According to r2SCAN+U, Ba2CuFeO5 (space group Pmmm) has a volume per atom of 13.7 Å³ per atom. At the vdW-DF3-opt2 level, Bi(IO3)2Cl (space group P-3) shows a volume per atom of 19.1 Å³ per atom. According to r2SCAN+rVV10, Ra3ScPo2S3 (space group Fmm2) has a volume per atom of 35.9 Å³ per atom. At the r²SCAN level, AcPtP (space group P-6m2, hexagonal) shows a volume per atom of 22.8 Å³ per atom. According to r²SCAN, Ac2Sn2O7 (space group Cmc21, orthorhombic) has a volume per atom of 14.8 Å³ per atom. According to r²SCAN, ZrIr5Al2 (space group P4/mmm, tetragonal) has a volume per atom of 14.5 Å³ per atom. In experiments on CaAu2 (Imma), the volume is 21.88 Å³/atom (diffraction). At the PBE level, CaAu2 (space group Imma) shows a volume per atom of 23.0 Å³ per atom. Measurements on GeSe (Pnma) find a volume of 22.91 Å³/atom (diffraction). According to rev-vdW-DF2, alpha-GeSe (space group Pnma, orthorhombic) has a volume per atom of 23.9 Å³ per atom.